With WC, we obtain for HfSi2O6 (C222) (-2.4% (100) biaxial strain, out-of-plane dimension fixed) a theoretical bandgap energy of 5.19 eV.

Calculations on Hf2Ti3B2C3 (Cm) (under biaxial strain of -0.5% in the (010) plane) with DFT-LDA yield a theoretical bandgap energy of 0.00 eV.

With HSE06@PBE, we obtain for aluminum antimonide a theoretical bandgap energy of 1.75 eV. Measurements on it find a band gap of 1.63 eV (300 K).

With GW (G0W0@LDA), we obtain for tungsten disulphide (P63/mmc) (under biaxial strain of +2% in the (0001) plane) a theoretical bandgap energy of 1.22 eV. Measurements on WS2 (layered van der Waals crystal, P63/mmc) find a band gap of 1.4 eV (300 K, ionic liquid-gated ambipolar transistor transfer curves).

With DFT (PBEsol), we obtain for ordered Sn0.5Ge0.5Pb3 (Amm2) a theoretical bandgap energy of 0.00 eV.

With vdW-DF, we obtain for HfTaC2 (P2/m) (ε_[100] = +1.2%, uniaxial) a theoretical bandgap energy of 0.00 eV.

With DFT (PBE), we obtain for Dion–Jacobson layered perovskite CsLaNb2O7 (+2% [100] uniaxial strain, lateral dimensions fixed) a theoretical bandgap energy of 1.55 eV.

With WC, we obtain for Be2ZnCd3Te6 (P1) a theoretical bandgap energy of 1.33 eV.

Calculations on InGa2P3 (Cm) with HSE06@PBE yield a theoretical bandgap energy of 1.50 eV.

With mBJ, we obtain for 4H-germanium ([1-100], [0001] shear strain component = +3.38%) a theoretical bandgap energy of 0.49 eV.

Calculations on tetragonal BaNi2As2 (I4/mmm) (ε_[110] = +2.4%, uniaxial) with DFT (PBE) yield a theoretical bandgap energy of 0.00 eV. In experiments on unstrained BaNi2As2 (I4/mmm), the band gap is 0 eV (metallic, no gap).

With DFT (PBEsol), we obtain for V3MoNi8 (C2/m) ([001], [010] shear strain component = +2.4%) a theoretical bandgap energy of 0.00 eV.

With DFT (PBE), we obtain for La2YAl3O9 (Cmmm) (under biaxial strain of +2.4% in the (001) plane) a theoretical bandgap energy of 2.84 eV.

Calculations on MgZnHf2O6 (R3) with PW91 yield a theoretical bandgap energy of 4.72 eV.

With DFT (PBE), we obtain for HgZn4S3Se2 (R3m) a theoretical bandgap energy of 0.84 eV.

With mBJ, we obtain for Al3PAs2 (Imm2) a theoretical bandgap energy of 2.22 eV.